* ordered In₀.₂₅Ga₀.₅Al₀.₂₅P [Pm, monoclinic], in the unit cell of InGa₂AlAs₄: DFT (PBE) mean distance to the nearest neighbour 2.501 Å, mean distance from the P site to its 4 nearest neighbours 2.537 Å
* TaWMoAs3 [P3m1]: DFT (PBE) volume 16.8 Å³/atom
* magnesite (magnesium carbonate) [R-3c, rhombohedral], [11-20] axis strained uniaxially by +2.4%: PBE+D3 calculated smallest direct gap 5.530 eV
* diamond-cubic germanium: PET-MAD-S 1.6 (machine-learned potential) shear modulus (Hill average) 35.91 GPa, Young's modulus (Hill average) 89.78 GPa, energy relative to the P43212 structure -201.9 meV/atom, Poisson's ratio (Hill average) 0.250, Vickers hardness (empirical estimate) 5.423 GPa, longitudinal speed of sound in a polycrystal 4.533 km/s; vs experiment: shear modulus 54.5 GPa (isotropic aggregate from single-crystal data), Young's modulus 132 GPa, Poisson's ratio 0.207 (isotropic average of measured elastic constants), microindentation hardness 7.644 GPa, longitudinal speed of sound 5400 m/s, or 5.4 km/s
* Ba2ZrSnO6 [P4/mmm], +0.5% biaxial strain in the (001) plane: rigid-ion Morse (force field) (remark: without LO-TO splitting) top optical phonon 818 cm-1
* L12 Fe₃Pd: MACE-MPA-0 (machine-learned potential) volume 13.0 Å³/atom; vs experiment: volume 13.91 Å³/atom (diffraction)
* BiAlO₃ [R3m, rhombohedral]: DFT (r2SCAN) (remark: doubtful: it includes the strain energy of another functional's geometry) energy of formation -2.25 eV/atom
* AlInSb2 [Ima2]: hybrid DFT (HSE06) calculated band gap 1.46 eV
* Co2OS [R-3m], spins alternating (11-20) planes: DFT (PBEsol) density 6.854 g/cm³, mean distance to the nearest neighbour 2.125 Å
* ordered Zr₀.₅Hf₀.₅C [Pmmn, orthorhombic], in the unit cell of ZrTiC₂: TPSS density of states within about 0.2 eV of the Fermi level 0.137 states/eV per atom
* K₂SnO₂ [Immm, orthorhombic]: MACE-MPA-0 (machine-learned potential) (remark: without LO-TO splitting) top optical phonon 312 cm-1
* Sr₂NbZrO₆ [P4/mmm, tetragonal], at a pressure of 12 GPa: DFT (PBEsol) density of states at the Fermi level 0.213 states/eV per atom
* Cs₄BiSbCl₁₂ [P-3m1, trigonal]: DFT (PBE) (remark: doubtful: the gap is so narrow that the bands may be inverted) hole mass (harmonic mean over directions) 3.103 m_e
* PdAu3Ag [P3m1]: PET-OMat-S (machine-learned potential) elastic constant C11 118.8 GPa, elastic constant C12 116.8 GPa, elastic constant C13 68.73 GPa, elastic constant C33 179.6 GPa, elastic constant C44 2.74 GPa
* In₃As₂Sb [P3m1, trigonal], under +1.2% shear between [1-100] and [0001]: PET-OMat-S (machine-learned potential) energy relative to the unstrained cell 0.279 meV/atom, shear stress 0.225 GPa
* In4AlSbAs6 [C222]: PET-OMAD-S (machine-learned potential) lowest optical phonon at the zone centre (negative if imaginary) 32.32 cm⁻¹
* GeBiGaS₄ [I-4m2, tetragonal], at a pressure of 1.5 GPa: DFT (PBE) lattice constant a 5.431 Å, lattice constant c 10.36 Å, density 5.212 g/cm³, mean distance to the nearest neighbour 2.573 Å, longest distance from S to its first shell of neighbours 2.726 Å, change in volume -2.769 %
* ordered TiNb₀.₅Ta₀.₅Si₂ [Pmmm, orthorhombic], (010)-plane biaxial strain: -1.6%: DFT (PBEsol) (remark: doubtful: the k-mesh, or the interpolation on it, may be too coarse) density of states within about 0.2 eV of the Fermi level 0.532 states/eV per atom
* ordered AgAuTe₀.₅Se₀.₅ [Amm2, orthorhombic]: SevenNet-0 (machine-learned potential) lowest optical phonon at the zone centre (negative if imaginary) 27.26 cm⁻¹
* ordered Ba₀.₅Sr₀.₅Zr₀.₅Ti₀.₅O₃ [Pmmm, orthorhombic]: DFT (PBE) calculated band gap 2.26 eV
* CoFe [Cmmm, orthorhombic], +1% strain along the [001] axis, no transverse cell relaxation: DFT (PBE) density of states within about 0.2 eV of the Fermi level 0.859 states/eV per atom, mean Fermi velocity 3.615 10⁵ m/s, spin polarisation near the Fermi level -61.18 %, largest spin moment on one atom 2.541 μB; vs experiment: unstrained CoFe (ordered CsCl type, Pm-3m): ordered moment 3.05 μB (for Fe, approximate)
* PbCdSe₂ [R-3m, rhombohedral], (0001)-plane biaxial strain: +3%: DFT (r2SCAN) volume 26.8 Å³/atom
* Pt3NiGeSi3 [Pm], at 16 GPa: DFT (PBE) lattice constant a 5.422 Å, lattice constant b 3.496 Å, lattice constant c 5.839 Å, density 12.02 g/cm³, mean distance to the nearest neighbour 2.354 Å
* TiMoGe₂Si₂ [C2, monoclinic], (100)-plane biaxial strain: +2.4%: DFT (PBEsol) volume 14.9 Å³/atom
* nickel metavanadate (NiV₂O₆), freestanding sheet: DFT (PBEsol) (remark: doubtful) calculated band gap 0.72 eV
* AlB2N2P [Cm], on the lattice of GaB2N2P: PW91 hole mass (harmonic mean over directions) 0.510 m_e
* KZn₂BO₃Cl₂ [R32, rhombohedral], (0001) plane strained biaxially by +1.6%, remaining dimensions unchanged: PET-OMat-S (machine-learned potential) energy relative to the unstrained cell 3.979 meV/atom, mean in-plane stress, positive in tension 1.808 GPa
* Hf₅ZrN₆ [P2/m, monoclinic]: DFT (r2SCAN) volume 11.6 Å³/atom
* In₃P₂As [P3m1, trigonal], (0001)-plane biaxial strain: -0.5%: hybrid DFT (HSE06) calculated smallest direct gap 0.990 eV
* ordered GeSe₀.₄Te₀.₆ [R-3m, rhombohedral], at a pressure of 1.5 GPa: DFT (r2SCAN) lattice constant a 4.093 Å, lattice constant c 49.93 Å, density 6.216 g/cm³, mean distance to the nearest neighbour 2.879 Å, shortest distance from Se to its first shell of neighbours 2.818 Å, longest distance from Se to its first shell of neighbours 2.822 Å
* Ni8CN [Fm-3m], on the lattice of Fe8CN: DFT (PBE) density of states within about 0.2 eV of the Fermi level 1.633 states/eV per atom, spin polarisation near the Fermi level -52.21 %, largest spin moment on one atom 0.720 μB
* HfZrTiO₆ [P3m1, trigonal]: SevenNet-0 (machine-learned potential) (remark: without LO-TO splitting) top optical phonon 615 cm-1